Computed values

PtGa in P213, (100) surface
functional: r2SCAN meta-GGA
WF: 4.62 eV

CsMnCl3(10-11) slab in R-3m
functional: the study of adsorption in HSE06 (starting from r2SCAN's structures)
adsorption energy E_ads of CO calculated with the HSE06 hybrid functional: -0.20 eV

Ga8As7N in F-43m
functional: r2SCAN meta-GGA
incompressibility: 77 GPa

YRhSn2 in Cmcm
functional: r2SCAN meta-GGA
net magnetization: 0.00 μB/atom

Heusler CuAuZn2(111) slab
functional: r2SCAN meta-GGA
WF: 4.44 eV

Ag2MgGeO4 in I-4
functional: HSE06 hybrid DFT
remark: the crystal is unstable
O2 release energy: 0.07 eV per molecule

Cu2CdGeTeS3 in Cm, Cu-on-Cd antisite
functional: the study of a defect (r2SCAN, against HSE06's band edges)
mid-gap defect formation energy in the most favourable chemical-potential limit: 0.22 eV
defect formation energy at mid-gap on the lowest-energy site under the most favorable growth conditions: 0.22 eV

LaSeF(10-10) slab in P63/mmc
functional: r2SCAN meta-GGA
surface formation energy: 0.61 J/m2

Li2ZrI6 in R-3
functional: HSE06+D3
E_f: -1.20 eV atom⁻¹

As2Te2S in R-3m
functional: rev-vdW-DF2
average volume per atom: 25.6 Å^3/atom

Cs24Pr7LuO24 in Cm
functional: r2SCAN0
E_f: -1.96 eV atom⁻¹

Ca3In2O6 in Pmc21, In-site Fe
functional: the study of a defect (r2SCAN, against HSE06's band edges)
mid-gap defect formation energy in the most favourable chemical-potential limit: 0.51 eV

Li2BeCl4 in Pnma
functional: r2SCAN meta-GGA
net magnetization: 0.00 μB/atom

Fe3Ni in P4/mmm
functional: r2SCAN meta-GGA
calculated density: 8.11 g cm⁻³
signed distance to the hull of all other phases (positive above): 25 meV per atom
atomization energy per atom: 4.70 eV atom⁻¹
DOS(EF): 0.56 per eV per atom

Sc5Si6 in Cmcm
functional: r2SCAN meta-GGA
E_f: -0.76 eV atom⁻¹

CdInAlO4 in Imma
functional: r2SCAN meta-GGA
net magnetization: 0.00 μB/atom

OsAsSe in P21/c
functional: r2SCAN meta-GGA
E_f: -0.34 eV atom⁻¹

ordered Bi2Te1.5S1.5 in R3m
functional: HSE06 hybrid DFT
calculated direct gap Eg^dir: 0.73 eV
calculated band gap in the presence of spin-orbit coupling: 0.00 eV
expt.: Bi2Te1.5S1.5 (alloy, R-3m): band gap = 0.2 eV (ARPES at 10-80 K)

ZrVW(100) slab in Imma
functional: r2SCAN meta-GGA
surface formation energy: 2.70 J/m2

calcite-type ScBO3
functional: r2SCAN+rVV10
calculated density: 3.47 g cm⁻³
signed distance to the hull of all other phases (positive above): -8 meV per atom
atomization energy per atom: 7.13 eV atom⁻¹
expt.: density = 3.45 g/cm³ (calcite type)

Mg(HSeO3)2 in P21/c
functional: r2SCAN+rVV10
E_f: -1.36 eV atom⁻¹

Ti4SnO10 in P42/mnm
functional: r2SCAN+rVV10
E_f: -3.07 eV atom⁻¹

ZrCuSi(102) slab in Pnma
functional: r2SCAN meta-GGA
surface formation energy: 2.04 J/m2

LiMgAs in F-43m
functional: HSE06 hybrid DFT
calculated direct gap Eg^dir: 2.27 eV
calculated band gap in the presence of spin-orbit coupling: 2.07 eV